formula & space group & case & functional & volume [Å³/atom] & experiment \\
\hline
Br$_2$K$_3$N$_4$Na & Cm & - & optB88-vdW & 23 & - \\
O$_4$VY & P4/nbm & - & DFT-LDA & 11 & O4VY (I41/amd): volume = 13.28 Å³/atom (diffraction) \\
BiF$_6$NO$_2$ & Cmmm & at 1.5 GPa & PBEsol+D3(BJ) & 13 & - \\
Ba$_3$O$_9$SnTi$_2$ & P$\bar{3}$m1 & - & r2SCAN meta-GGA & 13 & - \\
AlPSi & R3m & - & r2SCAN meta-GGA & 20 & - \\
Li$_2$SbTe$_4$Y & P2/m & - & DFT (PBEsol) & 27 & - \\
C49 Si$_2$Ti & Cmcm & ε_[001] = +3%, uniaxial & DFT-LDA & 14 & unstrained Si2Ti (Fddd): volume = 14.14 Å³/atom (diffraction) \\
MnNi & R$\bar{3}$m & - & HSE06 hybrid DFT & 14 & MnNi (P4/mmm): volume = 11.89 Å³/atom (diffraction) \\
ZrTi2Se6 & R-3 & +4.5% biaxial strain in the (0001) plane & HSE06+D3(BJ) & 23 & - \\
CGaZr$_2$ & R$\bar{3}$m & - & r2SCAN meta-GGA & 17 & - \\
C$_4$HfNbTa$_2$ & P4/mmm & - & mBEEF & 11 & - \\
fluorite-type Al$_2$Pt & - & ε_[001] = -1.2%, uniaxial & DFT (PBEsol) & 17 & unstrained Al2Pt (Fm-3m): volume = 17.20 Å³/atom (diffraction) \\
Ag$_2$NiZn$_3$ & P4/mmm & - & optB88-vdW & 15 & - \\
Br$_3$Ca$_3$P & Pm$\bar{3}$m & ε_[001] = -0.5%, uniaxial & r2SCAN meta-GGA & 29 & - \\
MoV$_6$ & R$\bar{3}$ & - & MACE-MPA-0 (machine-learned potential) & 14 & - \\
Al$_2$GaIn$_3$Sb$_6$ & Cm & - & DFT (PBEsol) & 32 & - \\
Cu$_4$NbZn & F$\bar{4}$3m & - & r2SCAN meta-GGA & 13 & - \\
Cu2MgGeSe4 & I-42m & - & r2SCAN meta-GGA & 23 & - \\
N$_4$NbTaV$_2$ & Pmm2 & - & DFT-LDA & 10 & - \\
SrZrP2O8 & P-3 & - & SevenNet-l3i5 (machine-learned potential) & 15 & - \\
SeZn & - & - & r2SCAN meta-GGA & 23 & volume = 22.76 Å³/atom (diffraction) \\
ordered Zn$_{0.5}$Hg$_{0.5}$Se & Cm & - & Stillinger-Weber (force field) & 25 & - \\
Cu$_2$RhTi & P4/nmm & - & optPBE-vdW & 14 & - \\
CLiTl & F$\bar{4}$3m & - & MS2 & 14 & - \\